Calculated properties

monoclinic iodyl fluoride [Cc, no. 9] was studied in r²SCAN+D3(BJ) (remark: doubtful: it relaxed to a cell whose proportions differ from the given one's by over 8%), where its cell volume per atom equals 15.6 A^3/atom.

tetragonal Zn2AuMg [I4/mmm, no. 139] was studied in r²SCAN-L, where its electronic density of states near the Fermi level (within about 0.2 eV) equals 0.230 states/eV per atom, its average vF equals 10.19 10⁵ m/s, its ħω_p (directional average) equals 6.891 eV, its basal-plane Drude plasma energy ħω_p equals 7.418 eV, its Drude plasma energy ħω_p along the c axis equals 5.694 eV and its direction-averaged ρλ equals 12.60 10⁻¹⁶ Ω m².

ReAl5 [Amm2] was studied in r2SCAN, where its cell volume per atom equals 14.8 A^3/atom.

Within HSE06, post-perovskite magnesium metagermanate (-1% equibiaxial strain in (100)) is found to have a theoretical band gap Eg of 4.86 eV. When unstrained MgGeO3 (Pbca) is measured, the optical gap is 5.68 eV (polycrystal, 295 K, diffuse reflectance).

InGaAs2 [P4/nmm] was studied in r2SCAN, where its theoretical band gap Eg equals 0.00 eV. Experiment gives Ga0.5In0.5As (alloy, F-43m) a band gap of 0.72 eV (polycrystal, 300 K, direct, n = 5e16 to 2.5e18 cm-3, photoconductivity).

Within HSE06, monoclinic SnZn2SiN4 [Pm, no. 6] is found to have a theoretical minimum direct energy gap of 1.175 eV.

monoclinic KCP [Cc, no. 9] was studied in PBEsol, where its lattice parameter along the a axis equals 8.182 Å, its b equals 4.632 Å, its cell length c equals 9.934 Å, its calculated density equals 1.486 g/cc, its average nearest-neighbor distance ⟨dNN⟩ equals 2.018 Å and its average P nearest-neighbor distance equals 1.590 Å.

Ba4Cd2Sb3P [Cm] was studied in PBEsol, where its frequency of the lowest Γ-point optical mode (negative values denote imaginary frequencies) equals 39.26 cm-1.

Within PBEsol, TlPS2Se2 [C2] (remark: doubtful) is found to have a direction-averaged optical dielectric constant of 9.512, an average lattice thermal conductivity at 300 K of 0.975 W/mK, a κl,avg (300 K, no isotope scattering) of 0.982 W/mK and a directionally averaged long-wavelength refractive index of 3.084.

trigonal Se [P3121] (+3% biaxial strain in the (0001) plane) was studied in PET-OMat-S+D3(BJ) (machine-learned potential), where its E(ε) − E(0) equals 4.209 meV/atom and its mean in-plane stress (negative in compression) equals 0.853 GPa.

Within SevenNet-0 (machine-learned potential), monoclinic ordered Mg0.5Hg0.5O [C2/c, no. 15] is found to have a K0 of 82 GPa.

Ba4SbICl4 [Cm] was studied in r2SCAN (remark: doubtful: the cell and its end members may not have kept one structure), where its mixing energy relative to Ba4SbI5 and Ba4SbCl5 in the C2/m structure equals -14.31 meV/atom.